First-principles data

r²SCAN predicts that CdMg5S6 (P3m1) has a volume per atom of 23.1 Å^3/atom.

rev-vdW-DF2 predicts that delta-GaSe has a volume per atom of 25.0 Å^3/atom. In the lab, GaSe (P63mc) shows a volume of 24.41 Å³/atom (diffraction).

r²SCAN gives VRh (P4/mmm) (+3.38% shear strain between [110] and [001]) a nearest-neighbor distance averaged over all atoms of 2.597 angstrom, a shortest Rh–neighbor distance in the first coordination shell of 2.597 angstrom and a longest Rh–neighbour distance in the first coordination sphere of 2.719 angstrom.

LDA (VWN) predicts that ZnPd2Ag (Fm-3m) (in the unit cell of MgPd2Ag) has a density of states N(E) averaged over approximately E_F ± 0.2 eV of 0.222 states/eV per atom and an average electron speed at the Fermi level of 8.425 10⁵ m/s.